Computed values

Ba2SeS (P4/mmm), (001)-plane biaxial strain: +3.6%
functional: DFT (r2SCAN)
lowest optical phonon at the zone centre (negative if imaginary): 55.53 cm⁻¹

SrPbF4 (P4/nmm), on the lattice of BaPbF4
functional: optB88-vdW
remark: doubtful
hole mass (harmonic mean over directions): 3.630 m_e

In7N5As2 (R3m)
functional: DFT (PBE)
volume: 19.8 Å³/atom

NaLiTa2S6 (R32)
functional: SevenNet-l3i5+D3(BJ) (machine-learned potential)
volume: 19.7 Å³/atom

zinc-blende indium mononitride
functional: DFT (PBE)
transverse speed of sound in a polycrystal: 2.802 km/s
elastic Debye temperature: 369.4 K
measured: InN (wurtzite, P63mc): Debye temperature 660 K (calorimetric, calorimetry)

BiFe2AlO6 (R3), -4.5% biaxial strain in the (0001) plane
functional: hybrid DFT (HSE06)
magnetic moment: 0.00 μB/atom

KSrHfBiO6 (P42/mmc)
functional: DFT (PBEsol)
energy relative to the F-43m order: 18.40 meV/atom

Ti2SiGe (P2/m)
functional: PET-OMat-S (machine-learned potential)
lowest optical phonon at the zone centre (negative if imaginary): 96.79 cm⁻¹

Mg2Si (Fm-3m)
functional: WC
volume: 21.1 Å³/atom
measured: volume 21.34 Å³/atom (diffraction)

TaW (Cmmm), (100)-plane biaxial strain: -2.4%
functional: EAM (force field)
remark: without LO-TO splitting
highest zone-center phonon: 205 cm-1

Zr4CN2 (I4/mmm)
functional: DFT (PBEsol)
remark: doubtful
mean distance to the nearest neighbour: 2.250 Å
lattice constant c: 9.272 Å

barium disulfide (I4/mmm)
functional: DFT-LDA
calculated band gap: 1.03 eV
measured: BaS2 (C2/c): band gap 2.72 eV (nanostructure, diffuse reflectance)

PtNi2 (I4/mmm)
functional: SevenNet-l3i5 (machine-learned potential)
formation energy: -0.04 eV/atom

HgZnSSe (R3m), uniaxial strain ε = -2.4% along [0001]
functional: PET-OMAD-S (machine-learned potential)
lowest optical phonon at the zone centre (negative if imaginary): 31.02 cm⁻¹

scandium orthoniobate (P-4m2), 4 GPa
functional: DFT (PBE)
volume: 10.6 Å³/atom

hafnium zirconate (I41/a), uniaxial strain ε = -0.8% along [001]
functional: optB88-vdW
electron effective mass: 0.84 m_e

ScGaN2 (R-3m)
functional: DFT (r2SCAN)
volume: 10.4 Å³/atom

tungsten(IV) telluride, two-dimensional crystal
functional: DFT-LDA
lattice constant a: 3.471 Å
mean distance to the nearest neighbour: 2.695 Å
height between the outermost atoms: 3.604 Å

Pd4GeSi3 (Pm)
functional: PET-OMat-S (machine-learned potential)
shear modulus (Hill average): 48.54 GPa
Young's modulus (Hill average): 130.2 GPa

AgInAsCl (P3m1), (0001)-plane biaxial strain: +1%
functional: BLYP
volume: 31.7 Å³/atom

TiSn3S4Se4 (C2/m), uniaxial strain ε = -1.2% along [001]
functional: WC
density of states within about 0.4 eV of the Fermi level: 0.284 states/eV per atom

MgGePb2N4 (I-4)
functional: PET-MAD-S 1.6 (machine-learned potential)
remark: without LO-TO splitting
highest zone-center phonon: 692 cm-1

Nb2Si3C3Sn2 (P3m1), using the Ge2Si3C3Sn2 cell parameters
functional: rev-vdW-DF2
mean distance to the nearest neighbour: 2.124 Å
mean distance from the Nb site to its first shell of neighbours: 2.704 Å

HfSi3C4 (P3m1)
functional: GFN1-xTB (tight binding)
volume: 12.5 Å³/atom

C49 titanium disilicide (Cmcm), (001)-plane biaxial strain: +1.5%
functional: DFT (PBEsol)
remark: doubtful: the average over energy may be far from the value at the Fermi level itself, and can even change the other way
density of states within about 0.2 eV of the Fermi level: 0.273 states/eV per atom

MgGeO2 (P4/nmm)
functional: vdW-DF-cx
remark: without LO-TO splitting
highest zone-center phonon: 720 cm-1

Be5Pd (F-43m)
functional: DFT (PBE)
Poisson's ratio (Hill average): 0.162
longitudinal speed of sound in a polycrystal: 8.287 km/s
transverse speed of sound in a polycrystal: 5.263 km/s
elastic Debye temperature: 830.5 K

CaPb2 (P63/mmc)
functional: SevenNet-l3i5 (machine-learned potential)
remark: doubtful: it relaxed to a cell whose proportions differ from the given one's by over 8%
volume: 33.4 Å³/atom

Cu2AuAg (Pmm2)
functional: DFT (PBEsol)
lattice constant a: 2.750 Å
lattice constant b: 4.332 Å
lattice constant c: 4.821 Å
density: 12.49 g/cm³
mean distance to the nearest neighbour: 2.686 Å
shortest distance from Ag to its first shell of neighbours: 2.693 Å

InScNP (P3m1), using the InScNAs cell parameters
functional: DFT (PBE)
mean distance to the nearest neighbour: 2.317 Å
mean distance from the P site to its 4 nearest neighbours: 2.545 Å

Sn3S2Se4 (R3)
functional: PET-MAD-S 1.6+D3(BJ) (machine-learned potential)
formation energy: -0.48 eV/atom

hcp Au (P63/mmc), -0.5% biaxial strain in the (11-20) plane
functional: DFT (PBE)
lowest optical phonon at the zone centre (negative if imaginary): 37.28 cm⁻¹